First-principles data

Calculations on Na2O [Pn-3m, No. 224] with RPBE (remark: without LO-TO splitting) yield an ω_max(Γ) of 399 1/cm. With r2SCAN+D3(BJ)-ATM, we obtain for wurtzite AlN [P63mc] (+3.6% shear strain between [0001] and [1-100]) (remark: without LO-TO splitting) an ω_max(Γ) of 745 1/cm. Experimentally, AlN (F-43m) has a highest zone-centre phonon of 646 cm⁻¹ (film, infrared spectroscopic ellipsometry). Calculations on ordered In0.5Ga0.5Te [P6_3mc, No. 186] with PET-OMAD-S+D3(BJ) (machine-learned potential) (remark: without LO-TO splitting) yield an ω_max(Γ) of 250 1/cm. Calculations on NaBiTi2O6 [R3, No. 146] (uniaxially strained by +1.6% along [0001]) with PBEsol (remark: without LO-TO splitting) yield an ω_max(Γ) of 796 1/cm.